We ran PET-MAD-S 1.6 (machine-learned potential) on Mg3Cd2HgTe6 (Cm) (+1.5% uniaxial strain along [100]) and found that its average volume per atom is 34.7 Å³/atom.
We ran r²SCAN+D3(BJ) on monoclinic C₆H₈N₈O₈ (C2/m) and found that its average volume per atom is 9.3 Å³/atom. Experiment gives it a volume of 9.69 Å³/atom (294 K, diffraction).
We ran HSE06 on tetragonal V₂PdAu (P4/mmm) and found that its average volume per atom is 14.3 Å³/atom.
We ran HSE06 on monoclinic Ga₅NPAs₃ (Cm) (at 6 gigapascals) and found that its average volume per atom is 18.4 Å³/atom.
We ran PET-OMAD-S (machine-learned potential) on trigonal Cd₅MgSe₄Te₂ (P3m1) and found that its average volume per atom is 29.8 Å³/atom.
When thortveitite-type scandium pyrogermanate is calculated with r²SCAN, the average volume per atom is 12.6 Å³/atom.
We ran r²SCAN+SOC on Sc5AsS4 (Immm) and found that its average volume per atom is 18.3 Å³/atom.
When URuAl5 (P4/mmm) is calculated with GGA-PBEsol (remark: not the ground state), the average volume per atom is 17.7 Å³/atom.
When Mg4PtCu3 (P4/mmm) is calculated with r²SCAN-L, the average volume per atom is 15.3 Å³/atom.
When InAl5As3Sb3 (P3m1) is calculated with MS1, the average volume per atom is 27.4 Å³/atom.
When hexagonal InSnCrH₆ (P-6m2) is calculated with rVV10, the average volume per atom is 12.3 Å³/atom.
When hexagonal TiCoGe (P-62m) is calculated with GGA-PBEsol, the average volume per atom is 13.3 Å³/atom.